Calculated properties

## AlB2-type NbB2 (P6/mmm), at 6 GPa
DFT (PBEsol) results
density of states within about 0.2 eV of the Fermi energy: 0.327 states/eV per atom
average band velocity magnitude at E$_{F}$: 8.457 10⁵ m/s
isotropic shear modulus μ (Hill approximation): 232.9 GPa
Young's modulus (Voigt–Reuss–Hill average): 564.6 GPa
C$_{11}$: 657.6 GPa
C$_{12}$: 137.0 GPa
experiment: NbB2 (P6/mmm) at ambient pressure: Young's modulus = 630 GPa

## V$_{2}$TiB$_{6}$ (R$\bar{3}$m)
DFT (PBEsol) results
V/N: 7.9 Å^3/atom

## ceria (ceric oxide), pressurized to 5 GPa
DFT (PBEsol) results
remark: doubtful
electron band mass: 2.98 m₀

## CsAu (caesium auride) (Pm$\bar{3}$m), (001) plane strained biaxially by -1%
DFT (PBEsol) results
computed direct gap E$_{g}$,dir: 1.246 eV

## Zn$_{2}$CaP$_{2}$ (P$\bar{3}$m1), pressurized to 10 GPa
DFT (PBE) results
computed VBM–CBM gap: 0.70 eV

## OsTi (Pm$\bar{3}$m), cell parameters taken from HfOs
AM05 results
polarization-averaged intraband plasma energy: 3.657 eV
ρ$_{0λ}$ averaged over transport directions: 25.06 10⁻¹⁶ Ω m²
polycrystalline Poisson's ratio ν (Hill average): 0.218
longitudinal wave velocity of the polycrystalline aggregate: 4.569 km/s
S-wave velocity of the polycrystalline material: 2.745 km/s
θ$_{D}$ from elastic constants: 354.3 K

## HfTaNbC3 (I4mm)
PET-OMAD-S (machine-learned potential) results
C$_{44}$: 121.5 GPa
polycrystalline Poisson's ratio ν (Hill average): 0.252
longitudinal wave velocity of the polycrystalline aggregate: 6.366 km/s
S-wave velocity of the polycrystalline material: 3.665 km/s
θ$_{D}$ from elastic constants: 539.2 K

## Mo (Im-3m), +3% uniaxial strain along [111], other dimensions held
DFT (PBE) results
basal-plane ρλ: 6.139 10⁻¹⁶ Ω m²
ρλ along the c-axis: 6.048 10⁻¹⁶ Ω m²

## TiMoN (P3m1)
DFT (LDA) results
density of states within about 0.2 eV of the Fermi energy: 0.403 states/eV per atom
average band velocity magnitude at E$_{F}$: 4.930 10⁵ m/s

## BeSO$_{4}$ (anhydrous beryllium sulfate) (I$\bar{4}$)
DFT (PBEsol) results
V/N: 11.9 Å^3/atom
experiment: volume = 11.59 Å³/atom (diffraction)

## wurtzite beryllium monoxide (P6$_{3}$mc), pressurized to 6 GPa
DFT (PBEsol) results
lattice constant a: 2.672 angstrom
c-axis lattice parameter: 4.340 angstrom
D$_{calc}$: 3.095 g/cm3
mean nearest-neighbour distance: 1.632 angstrom
minimum first-shell distance around O: 1.632 angstrom
maximum first-shell bond length around oxygen: 1.639 angstrom
experiment: BeO (P63mc) at ambient pressure: density = 3.01 g/cm³ (theoretical density); BeO (bromellite (zincite type), P63mc) at ambient pressure: a = 2.698, c = 4.377 Å (299 K, X-ray diffraction)

## VSe (P63/mmc)
SevenNet-l3i5 (machine-learned potential) results
remark: not the ground state
V/N: 17.8 Å^3/atom
experiment: volume = 16.59 Å³/atom (diffraction)

## IrCu (Pmmn)
WC results
remark: doubtful: it includes the strain energy of another functional's geometry
heat of formation: 0.12 eV per atom

## BP (P63/mmc)
PET-OMAD-S (machine-learned potential) results
E − E$_{ZB}$: 1144 meV atom⁻¹

## wurtzite aluminum monophosphide
DFT (PBEsol) results
min. optical phonon freq. at Γ (imag. as negative): 99.10 cm^-1
κ$_{l}$,avg (300 K): 78.15 W/m·K
κ$_{lat}$ ⊥ c at room temperature: 78.44 W/m·K
average lattice thermal conductivity of the isotopically pure crystal at room temperature: 78.15 W/m·K
experiment: AlP (zincblende, F-43m): thermal conductivity = 0.9 W/(cm K), or 90 W/(m K), thermal conductivity = 90 W/(m K) (298 K)

## rutile GeO2 (P42/mnm), -0.75% biaxial strain in the (001) plane
HSE06@PBE results
computed VBM–CBM gap: 3.49 eV
experiment: unstrained GeO2 (rutile, P42/mnm): band gap = 4.6 eV